- ZnInPO (Pmc2_1): HSE06 (remark: doubtful) theoretical min. direct gap 0.493 eV
- BeZn2SeTe2 (P3m1): PBEsol hole conductivity effective mass (directional harmonic mean) 0.237 m_e, VRH shear modulus G 29.44 GPa, E_VRH 75.47 GPa, elastic modulus C11 100.8 GPa, elastic modulus C12 36.47 GPa
- WTa2 (P-1): PBEsol cell volume per atom 17 Å^3/atom
- palladium bromide (Pa-3): HSE06 cell volume per atom 22 Å^3/atom [experiment: PdBr2 (C2/c): volume 27.39 Å³/atom (diffraction)]
- Na2SiMoN4 (I-4): HSE06 cell volume per atom 13 Å^3/atom
- Mg4Ta2O9 (P3c1): HSE06@PBE theoretical min. direct gap 6.295 eV
- K2Zn2STeSe (Cm): PBEsol volumetric mass density 3.899 g cm⁻³, mean nearest-neighbor separation 2.590 angstrom, lattice constant a 13.45 angstrom, lattice parameter b 4.176 angstrom, lattice constant c 8.013 angstrom, β angle of the conventional unit cell 122.1 °
- C14H14Cl2N2O4Pt (C2/c), pressure: 6 GPa: HSE06+D3 CBM effective mass 2.80 m_e
- Rb3CrTe4 (I-43m), (001) biaxial strain, ε = -1%: MACE-MPA-0 (machine-learned potential) cell volume per atom 43 Å^3/atom
- Lu2AsTe (P63/mmc), on the lattice of Sc2AsTe: rev-vdW-DF2 electronic DOS in a window of about ±0.2 eV centered on the Fermi energy 0.386 states/eV per atom
- Ti3Cr3CN5 (P3m1): MACE-MPA-0 (machine-learned potential) E_f -1.0 eV atom⁻¹
- ordered Cd0.8Zn0.2S0.8Te0.2 (Imm2): Stillinger-Weber (force field) cell volume per atom 25 Å^3/atom